{"compound": "MnVF₈", "space_group": "C2/m", "method": "r²SCAN+U+rVV10", "computed smallest direct gap [eV]": 0.32}
{"compound": "Rb3(OH)3·2H2O", "space_group": "Pm", "method": "HSE06", "computed smallest direct gap [eV]": 5.63}
{"compound": "TlNiF₄", "space_group": "I4₁/a", "method": "r²SCAN+U", "computed smallest direct gap [eV]": 1.31}
{"compound": "Sr₃H₂Br₄", "space_group": "P2₁/m", "system": "non-spin-polarized", "method": "PBE", "computed smallest direct gap [eV]": 3.84}
{"compound": "CsTiI₃", "space_group": "C2/m", "method": "r²SCAN+U", "computed smallest direct gap [eV]": 2.04}
{"compound": "disulfur difluoride (S₂F₂)", "space_group": "C2", "method": "r²SCAN+D4", "computed smallest direct gap [eV]": 3.83}
{"compound": "ZnCo₄Fe₃O₈", "space_group": "Pmm2", "method": "r2SCAN", "computed smallest direct gap [eV]": 0.25}
{"compound": "Rb₂NaRhF₆", "space_group": "Fm3̄m", "method": "PBE", "computed smallest direct gap [eV]": 1.89}
{"compound": "Dion–Jacobson layered perovskite RbSr₂Ta₃O₁₀", "method": "HSE06", "computed smallest direct gap [eV]": 3.91}
{"compound": "BaGaGeH", "space_group": "P3m1", "method": "HSE06", "computed smallest direct gap [eV]": 0.83, "calculated density [g cm⁻³]": 5.48, "energy above the lowest-energy combination of other phases [meV per atom]": -39}
{"compound": "CsMgAuSe2", "space_group": "Cmme", "method": "HSE06", "computed smallest direct gap [eV]": 3.10}
{"compound": "Lu₂O₂(SeO₃)", "space_group": "Cc", "method": "HSE06", "computed smallest direct gap [eV]": 4.71}
{"compound": "Sr₂LuTaN₄", "space_group": "P2/m", "method": "HSE06", "computed smallest direct gap [eV]": 0.54, "calculated density [g cm⁻³]": 8.56, "energy above the lowest-energy combination of other phases [meV per atom]": 171}
{"compound": "Be₄In₅Al₃S₁₆", "space_group": "P1̄", "method": "r²SCANh", "computed smallest direct gap [eV]": 2.79, "calculated density [g cm⁻³]": 3.77}
{"compound": "dicesium disulfide (Cs₂S₂)", "space_group": "P6̄2m", "method": "HSE06", "computed smallest direct gap [eV]": 2.72}
{"compound": "Na3La5Sb6", "space_group": "R3", "method": "HSE06", "computed smallest direct gap [eV]": 0.74}
{"compound": "lanthanum tantalum oxynitride (LaTaON₂)", "space_group": "Ima2", "method": "HSE06", "computed smallest direct gap [eV]": 2.48, "calculated density [g cm⁻³]": 9.12, "expt.": "LaTaON2 (alloy, Imma): band gap 2.0 eV (optical measurement)"}
{"compound": "fluorite-type cobaltous fluoride", "method": "HSE06", "computed smallest direct gap [eV]": 5.87}
{"compound": "Li₅CuS₃", "space_group": "P4/nmm", "method": "HSE06", "computed smallest direct gap [eV]": 3.05}
{"compound": "RbTl₂ScF₆", "space_group": "Fm3̄m", "method": "HSE06", "computed smallest direct gap [eV]": 6.03}
{"compound": "NaAlS2", "space_group": "I4/mcm", "method": "HSEsol", "computed smallest direct gap [eV]": 4.60, "calculated density [g cm⁻³]": 2.44, "energy above the lowest-energy combination of other phases [meV per atom]": 33}
{"compound": "PaO₂I", "space_group": "C2/m", "method": "HSE06", "computed smallest direct gap [eV]": 1.79}
{"compound": "Ba₂PbSe₄", "space_group": "P2₁/m", "method": "HSE06", "computed smallest direct gap [eV]": 1.27}
{"compound": "La₂Lu₄O₉", "space_group": "C2/m", "method": "HSE06", "computed smallest direct gap [eV]": 5.48, "calculated density [g cm⁻³]": 8.69, "energy above the lowest-energy combination of other phases [meV per atom]": 86}
{"compound": "Na₂CdS₂", "space_group": "P1̄", "method": "r2SCAN", "computed smallest direct gap [eV]": 2.37}
{"compound": "arsenious oxide (As₂O₃)", "space_group": "R3m", "method": "HSE06+D3", "computed smallest direct gap [eV]": 4.45, "calculated density [g cm⁻³]": 3.72, "energy above the lowest-energy combination of other phases [meV per atom]": 81, "expt.": "As2O3 (monoclinic, P21/c): band gap 4.0 eV; As2O3 (phase not stated): density 3.86 g/cm³ (printed as specific gravity)"}
{"compound": "La₂CdPtO₆", "space_group": "P2₁/c", "method": "HSE06", "computed smallest direct gap [eV]": 3.31}
{"compound": "CaGeN₂", "space_group": "R3̄m", "method": "HSE06", "computed smallest direct gap [eV]": 3.08}
{"compound": "CsCoBr3", "space_group": "P63/mmc", "method": "r²SCAN+U+rVV10", "computed smallest direct gap [eV]": 2.65}
{"compound": "WSeBr₃", "space_group": "C2/m", "method": "HSE06", "computed smallest direct gap [eV]": 1.59}
{"compound": "Cs₂MnWO₆", "space_group": "P6̄m2", "method": "r²SCAN+U", "computed smallest direct gap [eV]": 2.44}
{"compound": "BaIBr", "space_group": "P3m1", "method": "HSE06", "computed smallest direct gap [eV]": 5.08, "expt.": "BaIBr (Pnma): optical gap 5.3 eV (78 K)"}